formula  symmetry  measured  method  remark  result
Zr2SnH  I4/mcm, #140  -  DFT-r2SCAN  -  calculated band gap 0.00 eV
NaCu3Te2  R-3m, #166  -  r2SCAN, of the electrons alone, at long wavelengths  -  linear birefringence 0.585
CaMgIn2  Fm-3m, #225  -  DFT-PBEsol  -  enthalpy of formation -0.34 eV per atom
CaRh2As2  I4/mmm, #139  -  DFT-PBEsol  -  total magnetic moment per atom 0.00 μB/atom
SrSb3  Pm-3m  -  r2SCAN+rVV10, for the best-conducting or the mean polarisation  -  energy of the lowest-lying plasmon mode for the most conducting or the mean polarization 14.51 eV
alpha-mercuric iodide  P42/nmc, #137  band gap = 2.1 eV (red tetragonal, 300 K)  HSE06+D3  -  calculated band gap 2.05 eV
LiAuZn  P3m1, #156  -  DFT-r2SCAN  -  width of the photon-energy interval showing hyperbolic behaviour 0.00 eV; chroma C* 4; CIELAB lightness 85; a* 2; b* value -3; smallest eigenvalue of the plasma frequency tensor 6.89 eV
LiCa2PtN2  Pmmm, #47  -  r2SCAN+rVV10  -  enthalpy of formation -0.82 eV per atom
Ba3W2O9  Cm, #8  -  DFT-r2SCAN  -  calculated density 7.68 g/cm^3; cohesive energy per atom 6.32 eV per atom
PdCuAl4  P4/mmm, #123  -  DFT-r2SCAN  -  total magnetic moment per atom 0.00 μB/atom
CaMgAg5  I-4m2, #119  -  DFT-r2SCAN  -  enthalpy of formation -0.20 eV per atom
PbGe2  I41/amd, #141  -  DFT-r2SCAN  -  total magnetic moment per atom 0.00 μB/atom
TlPb2Ta3O10  Pmm2  -  DFT-r2SCAN  or more  heaviest principal electron mass 50 m0
Ba2SrHg2  P4/mbm  -  r2SCAN+rVV10  -  enthalpy of formation -0.46 eV per atom
α-tin selenide  Pnma, #62  band gap = 0.96 eV (orthorhombic alpha-SnSe, single crystal, 300 K)  DD-r2SCANH with spin-orbit coupling  -  calculated band gap 0.88 eV
LiMgAlO3  C2/m, #12  -  DFT-HSE06  -  total magnetic moment per atom 0.00 μB/atom